ZrTiO₄ (zirconium titanate) (I4₁md) / r²SCAN shifted to the HSE06 gap / real part of the refractive index at 589 nm with the electric field perpendicular to c: 2.27 / refractive index nc at 589 nm: 2.42 [expt.: ZrTiO4 (Pbcn): refractive index = 2.2 (film, at 500 nm)]
Pd₁₃Sn₂ (P1̄) / DFT (r2SCAN) / maximum ρλ over the transport axes: 15.8 ×10⁻¹⁶ Ω m²
AgC₂O₆Sc (C2/c) / r²SCAN shifted to the HSE06 gap / threshold energy for direct absorption of 1 per micrometer: 5.18 eV / calculated absorption onset relative to the band gap: 0.25 eV / threshold energy for direct absorption of 10 per micrometer: 5.98 eV / direct contribution to the absorption coefficient at 589 nm: 0.00 per μm / η_max of an ideal 0.5 μm thick solar cell (direct transitions only): 0.0 %
As₃Cu₅Sr (Cmcm) / DFT (r2SCAN) / wavelength of the dip in R(λ): 650 nm / minimum reflectance of the dip: 34 %
Cu₂LaMg₆ (P4/mmm) / DFT (r2SCAN) / electric field gradient (EFG) Vzz at lanthanum nuclei: 6.68 ×10²¹ V/m² / ηQ(La): 0.00 / absolute value of the nuclear quadrupole coupling constant of lanthanum: 33.3 MHz / highest ν_NQR(La): 7.13 MHz / electric field gradient (EFG) Vzz at copper nuclei: -1.92 ×10²¹ V/m² / ηQ(Cu): 0.00
BaFe₄O₇Y (P2₁) / hybrid DFT (HSE06) / calculated min. direct gap: 2.34 eV
C₆Ca (P6₃/mmc) / DFT (r2SCAN) / wavelength of the dip in R(λ): 720 nm / minimum reflectance of the dip: 66 %
Co₃Mn (P4/mmm) / DFT (r2SCAN) / magnetisation μ0M: 2.31 T / spin polarization at the Fermi level: -59 % [expt.: Co0.75Mn0.25 (alloy, Fm-3m): saturation moment per atom = 0.5 μB (magnetisation)]
BaTe₄Y₂ (Cmcm) / r²SCAN with spin–orbit coupling / spin splitting of the valence band: 0.00 meV / spin-splitting coefficient αVB: 0.00 eV Å / conduction-electron spin splitting: 0.00 meV / CB spin-splitting coefficient α: 0.00 eV Å
Cu₃Y₂ (Cmcm) / DFT (r2SCAN) / N(EF): 0.60 per eV per atom
In₂PPd₃ (Cmcm) / DFT (r2SCAN) / phosphorus 3p occupation number per atom: 3.5 / DOS-weighted average of E − EF over occupied P 3p states: -4.50 eV
babingtonite (Ca₂Fe₂HO₁₅Si₅) / hybrid DFT (HSE06) / calculated min. direct gap: 1.56 eV
Ca3NF3 (Pm-3m) / DFT (r2SCAN) / electron density-of-states effective mass: 0.51 mₑ / effective density of states in the conduction band at 300 K: 9e+18 cm⁻³ / E_CB2 − E_CB1: 0.17 eV / hole effective mass mh*: 0.82 mₑ / effective hole mass for density of states calculations: 1.9 mₑ / Nv at 300 K: 6.5e+19 cm⁻³
CsEuO₈W₂ (C2/c) / DFT (r2SCAN) / cesium 5p occupation number per atom: 5.9 / occupied Cs 5p band center relative to the valence band maximum: -5.42 eV / europium 5d occupation number per atom: 1.1 / occupied Eu 5d band center relative to the valence band maximum: -2.78 eV / europium 4f occupation number per atom: 6.2 / occupied Eu 4f band center relative to the valence band maximum: -0.93 eV
Mg₂PtSi₂ (C2/m) / DFT (r2SCAN) / plasma energy: 4.48 eV / r.m.s. Fermi speed: 7.37 ×10⁵ m/s / λ × ρ0: 19.2 ×10⁻¹⁶ Ω m² / minimum unscreened plasma frequency: 3.23 eV / maximum plasma energy ħω_p: 5.64 eV / resistivity scaling figure of merit ρλ for the best axis: 13.0 ×10⁻¹⁶ Ω m²
TiMnNiAl (F-43m) / DFT (r2SCAN) / CIELAB lightness L*: 75 / redness (a*): 12 / b* value: -1 / CIELAB chroma: 12
Na3ReO5 (P3121) / DFT (r2SCAN) / calculated min. direct gap: 2.93 eV / calculated band-gap energy (incl. SOC): 2.87 eV
TiAuGa (P63/mmc) / DFT (r2SCAN) / calculated Eg: 0.00 eV
In2GaCrCl6 (R-3) / r²SCAN+U+rVV10 / average electron effective mass: 3.00 mₑ
C₁₄H₁₀O₂N₂Cl₂ (P1̄) / r²SCAN+rVV10 / electron density-of-states effective mass: 5.5 mₑ / effective density of states in the conduction band at 300 K: 3.2e+20 cm⁻³ / E_CB2 − E_CB1: 0.38 eV / hole effective mass mh*: 4.8 mₑ / effective hole mass for density of states calculations: 4.2 mₑ / Nv at 300 K: 2.1e+20 cm⁻³
Ir₅La₈Pt (I4̄) / DFT (r2SCAN) / average volume per atom: 26.2 Å³/atom
AuCu₄Sc (F4̄3m) / DFT (r2SCAN) / unscreened free-carrier plasma energy ħω_p: 4.06 eV / energy of the lowest plasmon mode: 10.71 eV / −ε′/ε″ (633 nm): 0.11 / solar-weighted absorptance of an optically thick sample: 39 % / visible light transmittance of a 10 nm film: 23 % / ⟨ε2^inter⟩ (800–2500 nm): 33
NaLiTi3O7 (Fmmm) / DFT (r2SCAN) / average electron effective mass: 1.90 mₑ
Sc2AgGe2 (P4/mbm) / DFT (r2SCAN) / bulk modulus: 97 GPa
Cu₄Ga₃La₂Si (P4̄m2) / DFT (r2SCAN) / plasma energy: 4.41 eV / r.m.s. Fermi speed: 5.28 ×10⁵ m/s / λ × ρ0: 14.3 ×10⁻¹⁶ Ω m² / minimum unscreened plasma frequency: 3.24 eV / maximum plasma energy ħω_p: 4.88 eV / resistivity scaling figure of merit ρλ for the best axis: 11.8 ×10⁻¹⁶ Ω m²
C10H14Cl6N4Sn (P-1) / r²SCAN+rVV10 / nearest-neighbour N–H distance: 1.01 Å / nearest-neighbour C–H distance: 1.08 Å / nearest-neighbour C–N distance: 1.33 Å / nearest-neighbour H–Cl distance: 2.31 Å / nearest-neighbour Sn–Cl distance: 2.45 Å
AgCsO₆P₂ (P2₁/c) / DFT (r2SCAN) / band gap pressure coefficient: 9.0 meV/GPa / calculated V(dE_g/dV): -0.32 eV / calculated volume deformation potential of the minimum direct band gap: -0.27 eV / bulk modulus of elasticity: 35.3 GPa
C10H14MgN4O8 (P-1) / r²SCAN+rVV10 / elastic constant C44: 15.6 GPa / elastic constant C55: 11.0 GPa / elastic constant C66: 12.8 GPa / elastic constant C14: 4.4 GPa / elastic constant C15: -5.7 GPa / elastic constant C16: -5.7 GPa
NiAs (P-6m2) / DFT (r2SCAN) / width of the hyperbolic region: 0.00 eV / ⟨ε2^inter⟩ (800–2500 nm): 51
LiCmCl₄ (I4₁/a) / DFT (r2SCAN) / Nv at 300 K: 2.6e+20 cm⁻³ / energy offset ΔE to the next same-spin valence band: 0.00 eV / energy offset to the valence-band maximum of the other spin channel: 0.15 eV
AsMgO₆Sb (P3̄1c) / DFT (r2SCAN) / average net Bader charge per Mg atom: 1.79 e / average net Bader charge per Sb atom: 3.07 e / average net Bader charge per As atom: 2.87 e / average net Bader charge per O atom: -1.29 e
Tl2CeI4Br2 (C2/m) / r²SCAN+rVV10 / average volume per atom: 39.2 Å³/atom